PBEsol run on Pb2Si4CGe5 (#156), in the unit cell of Sn2Si4CGe5 finished: average nearest-neighbor distance = 2.359 Å, average distance from the Pb site to its first coordination shell = 2.548 Å
PBE+U run on GdPd2Al (Pnma) finished: E_form = -0.89 eV atom⁻¹
r2SCAN run on ordered Ga0.5Al0.5P0.25As0.75 (#8), -2% strain applied along the [100] axis finished: average volume per atom = 21.9 Å³/atom
PBEsol run on BaPtSi (P213) finished: density ρ = 8.200 g/cm³, average nearest-neighbor distance = 2.630 Å, unit cell dimension a = 6.634 Å, mean distance between the silicon site and the 3 closest atoms = 2.380 Å; vs experimental value: a = 6.633 Å
RPBE run on β′-TaRu finished: lowest optical phonon frequency at Γ (imaginary shown as negative) = 137.4 cm^-1
PET-OMat-S (machine-learned potential) run on Ti2ZnSn (#47) finished: lowest optical phonon frequency at Γ (imaginary shown as negative) = 106.0 cm^-1
PW91 run on ordered Ca0.5Sr0.5RuO3 (#44) finished: density of states within about 0.2 eV of the Fermi energy = 0.447 states/eV per atom, degree of spin polarisation around EF = -44.28 %, maximum atom-resolved spin moment = 1.284 Bohr magnetons
HSE06@PBE run on HfWO5 (#6), [010], [001] shear strain component = +1.2% finished: calculated Eg^dir = 3.478 eV
PBEsol run on TlCu2TaS4 (#40), biaxially strained by +2.4% in the (001) plane, cell otherwise fixed finished: electron effective mass = 0.86 m₀
PBE+D3(BJ) run on MgI2 (R-3m), -0.8% biaxial strain in the (0001) plane finished: average volume per atom = 33.2 Å³/atom; vs experimental value: unstrained MgI2 (P-3m1): volume = 34.18 Å³/atom (150 K, diffraction)
PBE run on MgAl2CGe (#156), +1.2% strain applied along the [0001] axis finished: average volume per atom = 15.8 Å³/atom
PET-OMat-S (machine-learned potential) run on Ta2NbCN2 (#44) finished: B0 = 284 GPa